Calculated properties

Calculations on monoclinic Al8MoCr (space group C2/m, No. 12) with MS2 yield a mean density of states in a window of roughly ±0.2 eV centred on E_F of 0.328 states/eV per atom, a spin polarisation of the electronic states near the Fermi level of 5.76 % and a maximum atom-resolved spin moment of 0.828 μB. Calculations on trigonal AlLaPAs (space group P3m1, No. 156) (keeping the InAlPAs lattice) with DFT-LDA (remark: without LO-TO splitting) yield a highest Γ-point phonon frequency of 433 cm-1. Experiment gives FePO4 (Pnma) an ordered moment of 4.15 μB (for Fe, at 2 K, by neutron diffraction, on a powder). Calculations on α-FePO4 (space group P3121, No. 152) with r²SCAN (remark: not the ground state) yield a maximum atom-resolved spin moment of 3.791 μB. When unstrained ZrO2 (P42/nmc) is measured, the volume is 11.16 Å³/atom (diffraction). Calculations on ZrO2 (space group P42/nmc) (-2.4% biaxial strain in the (001) plane) with CHGNet 0.3.0 (machine-learned potential) yield a mean atomic volume of 11 Å³/atom. With GGA-PBE, we obtain for tetragonal Sc5N4P (space group I4/m, No. 87) (+2.25% (001) biaxial strain, out-of-plane dimension fixed) a mean nearest-neighbour distance of 2.236 Å, a shortest center-to-vertex distance in the P coordination polyhedron of 2.380 Å and a distance from phosphorus to the furthest atom in its first coordination sphere of 2.568 Å. Calculations on a two-dimensional crystal of BN (biaxially strained in plane by +0.8%) with HSE yield an IP of 6.6 eV. Calculations on monoclinic Ge6SSe3Te2 (space group Cm, No. 8) with r²SCAN yield a Debye temperature from elastic constants of 223.0 K. Calculations on cubic AlInPt (space group F-43m, No. 216) ((001) in-plane biaxial strain of +1.2%) with GGA-PBEsol yield a mean atomic volume of 20 Å³/atom.